Calculated properties

Calculations on PbBiO2F [P2_1/m, no. 11] (+1.5% [001] uniaxial strain, lateral dimensions fixed) with DFT-PBEsol yield a lowest q = 0 optical phonon frequency ν_opt (minus sign if imaginary) of 56.75 cm^-1, an average high-frequency dielectric constant of 5.023 and a static refractive index n(0) averaged over directions of 2.241.
With LDA+SOC, we obtain for B1 InN (uniaxially strained by +0.5% along [111]) (remark: doubtful: the gap is so narrow that the bands may be crossed or inverted) a computed electronic band gap of 0.03 eV. When unstrained InN (wurtzite, P63mc) is measured, the band gap is 0.7 eV (298 K, approximate).
Calculations on SrO2 [Cmcm] (+1% biaxial strain in the (001) plane) with DFT-r2SCAN yield a mean atomic volume of 17.7 Å³ per atom. Experiment gives unstrained SrO2 (I4/mmm) a volume of 13.76 Å³/atom (diffraction).
With DFT-HSE06, we obtain for wurtzite InSb [P63mc] a mean atomic volume of 35.0 Å³ per atom. Experimentally, InSb (F-43m) has a volume of 33.98 Å³/atom (diffraction).
Calculations on SrHfO3 [R-3, no. 148] with HSE06+BSE yield a RI at 589 nm (incl. excitons) of 2.004.
With DFT-PBEsol, we obtain for Al3PAsSb [Cm, no. 8] ([010], [001] shear strain component = +4.5%) a computed direct band gap of 0.640 eV.
With DFT-r2SCAN, we obtain for Fe2SiGe [P4/mmm] a mass density of 8.084 g/cm3, an average nearest-neighbor distance ⟨dNN⟩ of 2.420 Å, an average distance from Si to its 8 nearest neighbors of 2.420 Å and an average distance from Ge to its 8 nearest neighbors of 2.420 Å.
Calculations on Ti3Co2PtGe3 [R32, no. 155] with PET-OMat-S (machine-learned potential) yield a polycrystalline shear modulus in the Voigt-Reuss-Hill approximation of 68.12 GPa, a Young's modulus (Voigt–Reuss–Hill average) of 178.9 GPa, a maximum zone-centre phonon frequency ω_max of the modelled cell of 286.5 cm^-1, an energy relative to the composition-weighted average of TiPtGe and TiCoGe in their P-6m2 forms of -7.208 meV atom⁻¹, a Poisson's ratio (Voigt–Reuss–Hill average) of 0.314 and a polycrystalline P-wave velocity of 5.379 km s⁻¹.